Calculated properties

RhScZn$_{4}$ (F$\bar{4}$3m), +2.4% [001] uniaxial strain, lateral dimensions fixed
functional: HSE06 hybrid DFT
calculated smallest direct gap: 0.837 eV

CuInO$_{3}$SeSr$_{2}$ (P4/nmm)
functional: HISS+SOC
calculated smallest direct gap: 2.184 eV
hole mass (harmonic mean over directions): 0.725 m_e
experimental value: band gap 1.88 eV (powder, diffuse reflectance)

GaIn$_{6}$N$_{8}$Sc (P3m1)
functional: HSE06 hybrid DFT
calculated smallest direct gap: 1.216 eV

AlAs$_{4}$In$_{4}$P (Imm2)
functional: vdW-DF-cx
remark: doubtful: the gap is so narrow that the bands may be crossed or inverted
calculated smallest direct gap: 0.119 eV